Computed values

crystal & symmetry & system & theory & remark & result & experiment \\
\hline
cubic Cl$_6$Cs$_4$Zn & Im$\bar{3}$m, No. 229 & Br-on-Cl substitution (BrCl), 1 out of 18 & DFT (PBEsol) & - & energy of substitution 0.26 eV & - \\
tetragonal BiIn & P4/nmm, No. 129 & (100) surface, t$_{film}$ = 12.2 Å & PBE+D4 & doubtful: it includes the strain energy of another functional's geometry & specific surface energy 0.62 J/m^2 & - \\
tetragonal O$_2$Si & I4$_1$/amd, No. 141 & (100) surface, t$_{film}$ = 7.0 Å & DFT (PBE) & - & computed band gap 4.41 eV & bulk O2Si (phase not stated): band gap = 9.0 eV (indirect) \\
monoclinic InTe & C2/m, No. 12 & - & PET-OMAD-S (machine-learned potential) & - & E$_f$ -0.28 eV atom⁻¹ & InTe (I4/mcm): formation enthalpy = -17.2 kcal/mol (298 K) \\
monoclinic Cl$_2$N$_2$TiZr & P2/m, No. 10 & - & PBE+D3(BJ) & - & m$_h$* (harmonic average over directions) 0.852 mₑ & - \\
orthorhombic Ba$_3$HfO$_9$Ti$_2$ & Cmm2, No. 35 & neutral O-site vacancy (VO) (next to 1 Hf and 1 Ti), calculated in a cell of 30 atoms & optB88-vdW & doubtful: the moment doesn't fit the electron count, so bands are partly filled on this k-mesh & total spin moment per cell 1.047 μB; maximum local spin moment 0.303 μB & - \\
WMoSe3Te & C2/m & sheet, 2 layers & PBE+D3(BJ) & - & conduction band minimum below the vacuum level 3.60 eV & - \\
Al8P7As & R3m & neutral Al vacancy (site 4 of 8), 48-atom cell, from the pure elements & MACE-MPA-0 (machine-learned potential) & - & defect formation energy 3.99 eV & - \\
Co3NiFe4 & Im-3m & Zn substituting for Ni, 1 in 4 & r²SCAN+rVV10 & - & mean density of states in a window of roughly ±0.4 eV centred on E$_F$ 0.622 states/eV per atom; spin polarization ratio near the Fermi energy -57.32 %; total spin moment per cell 72.73 μB; maximum local spin moment 3.103 μB & - \\
hexagonal Cl$_3$CsMg & P6$_3$/mmc, No. 194 & (10$\bar{1}$0) surface, t$_{film}$ = 12.5 Å & DFT (PBEsol) & - & IP 6.22 eV & - \\
monoclinic GeSi$_5$ & C2/m, No. 12 & Sb-on-Si substitution (SbSi) (site 2 of 5), 1 out of 30 & rSCAN & doubtful: it includes the strain energy of another functional's geometry & energy of substitution 0.98 eV & - \\
zinc-blende SiGe & F-43m & (110) surface, 5.9 Å film, hydrogen-capped & DFT (PBE) & - & conduction band minimum below the vacuum level 3.20 eV & - \\
cubic ReO3 & Pm-3m & Cl substituting for O, 1 in 24 & DFT (PBE) & doubtful: it includes the strain energy of another functional's geometry & energy of substitution 3.10 eV & - \\
rhombohedral AgInTe$_2$ & R3m, No. 160 & - & SevenNet-0 (machine-learned potential) & doubtful: it relaxed to a cell whose proportions differ from the given one's by over 8% & E$_f$ -0.13 eV atom⁻¹ & AgInTe2 (I-42d): formation enthalpy = -115.1 kJ/mol (powder, 298 K, solid-state EMF at 420-489 K) \\
orthorhombic CoFe$_3$Ni$_3$ & Imm2, No. 44 & (100) surface, t$_{film}$ = 6.2 Å & MEAM (force field) & - & specific surface energy 2.19 J/m^2 & - \\
hexagonal MoS$_4$Ta & P$\bar{6}$m2, No. 187 & Re-on-Ta substitution (ReTa), 1 out of 4 & DFT-LDA & - & mean density of states in a window of roughly ±0.4 eV centred on E$_F$ 0.185 states/eV per atom & - \\
HfSnSeSTe2 & - & sheet & PET-OMat-S (machine-learned potential) & - & alloy formation energy referenced to the corresponding HfSnSe$_2$Te$_2$ and HfSnS$_2$Te$_2$ sheets 0.820 meV per atom & - \\
trigonal ordered InP$_{0.5}$Sb$_{0.5}$ & P3m1, No. 156 & - & DFT (PBEsol) & - & mean density of states in a window of roughly ±0.2 eV centred on E$_F$ 0.058 states/eV per atom; VRH shear modulus G 23.11 GPa; Hill-averaged Young's modulus 60.25 GPa; stiffness matrix element C11 82.63 GPa; stiffness matrix element C12 38.41 GPa; stiffness matrix element C13 28.86 GPa & - \\
Co2FeSi & Fm-3m & (110) surface, 3.9 Å film & DFT (PBEsol) & - & mean density of states in a window of roughly ±0.2 eV centred on E$_F$ 0.813 states/eV per atom; spin polarization ratio near the Fermi energy -27.63 %; maximum local spin moment 2.846 μB & - \\
trigonal ordered CdS$_{0.75}$Se$_{0.25}$ & P3m1, No. 156 & - & DFT (PBEsol) & - & cell volume per atom 25.6 Å3/atom & - \\
orthorhombic CoCrCu & Imm2, No. 44 & (100) surface, t$_{film}$ = 6.2 Å & DFT (PBEsol) & doubtful & workfunction 4.52 eV & - \\
baddeleyite-type NNbO & P2$_1$/c, No. 14 & (010) surface, t$_{film}$ = 7.5 Å & vdW-DF-cx & doubtful: it includes the strain energy of another functional's geometry & specific surface energy 3.16 J/m^2 & - \\
cubic F$_4$InTi & P$\bar{4}$3m, No. 215 & neutral Ti-site vacancy (VTi), calculated in a cell of 24 atoms & DFT (PBEsol) & - & total spin moment per cell 0.000 μB & - \\
Sn5GeSi6P12 & - & sheet & DFT (PBEsol) & - & avg. NN distance r$_{NN}$ 2.341 angstrom; thickness t measured between outermost atomic centres 5.210 angstrom; lattice parameter along the a axis 7.313 angstrom; b-axis lattice constant 10.98 angstrom; average bond length from Ge to its 4 closest atoms 2.371 angstrom; average bond length from Sn to its 4 closest atoms 2.537 angstrom & - \\